First-principles data

H₂MnO₂, 2D sheet, biaxially strained in plane by +2%
functional: PBE+D2
largest spin moment on one atom: 4.193 μB

CrB-type VB, (001) plane strained biaxially by +1.5%
functional: PBE
longest distance from V to its first shell of neighbours: 2.374 Å
strain normal to the (001) plane: -0.537 %

tetragonal YInN₂ (space group P4/mmm, tetragonal), (001) plane strained biaxially by -2%
functional: r²SCAN
energy relative to the unstrained cell: 12.79 meV/atom
mean in-plane stress, positive in tension: -7.535 GPa

Ag4Ga4SSe7 (space group Pm)
functional: HSEsol
calculated band gap: 0.00 eV

κ-Ga₂O₃ (space group Pna2₁, orthorhombic)
functional: PBEsol
volume: 10.2 Å³/atom
measured: Ga2O3 (C2/m): volume 10.44 Å³/atom (273 K, diffraction)

monoclinic Si₂CO₆ (space group C2, monoclinic), -1% [010] uniaxial strain
functional: SevenNet-l3i5 (machine-learned potential)
volume: 10.7 Å³/atom

Ca2Ag3Ga3 (space group Pm)
functional: PET-OMat-S (machine-learned potential)
remark: without LO-TO splitting
highest zone-center phonon frequency: 190 cm-1

monoclinic HfZrN₂ (space group C2/m, monoclinic), applied [100]–[010] shear of +2.4%
functional: PET-OMat-S (machine-learned potential)
energy relative to the unstrained cell: 2.602 meV/atom
shear stress: 2.913 GPa

trigonal KNaCl₂ (space group P-3m1, trigonal), (0001) plane strained biaxially by +0.75%
functional: GW (G₀W₀@PBE)
calculated band gap: 7.80 eV

InAl3P2As2 (space group R3m), -2.25% biaxial strain in the (0001) plane, other dimensions held
functional: PBEsol
calculated smallest direct gap: 1.821 eV

hexagonal CuFe (space group P-6m2, hexagonal), under biaxial strain of -3% in the (10-10) plane, other dimensions fixed
functional: PBEsol
remark: doubtful
energy relative to the unstrained cell: 27.09 meV/atom

nevskite (BiSe) (space group P-3m1, trigonal), (0001) plane strained biaxially by -0.8%
functional: GFN1-xTB (tight binding)
volume: 26.5 Å³/atom
measured: unstrained BiSe (Fm-3m): volume 26.87 Å³/atom (diffraction)

trigonal CdHgZn₂S₄ (space group P3m1, trigonal), P3m1 atomic arrangement with 30% mixed pairs
functional: PBE
hole mass (harmonic mean over directions): 0.431 m_e

In3GaSe2S2 (space group P3m1), -1.2% biaxial strain in the (0001) plane
functional: PBE+D3(BJ)
strain normal to the (0001) plane: 0.733 %

PX-phase PbTiO₃
functional: PBE
volume: 15.3 Å³/atom
measured: volume 14.65 Å³/atom (293 K, diffraction)

orthorhombic Y₂Sc₄AlN₇ (space group Imm2, orthorhombic), +3% [100] uniaxial strain
functional: PBE
lattice constant a: 3.330 Å
lattice constant b: 4.596 Å
lattice constant c: 22.63 Å
density: 4.628 g/cm³
mean distance to the nearest neighbour: 2.256 Å
shortest distance from N to its first shell of neighbours: 2.166 Å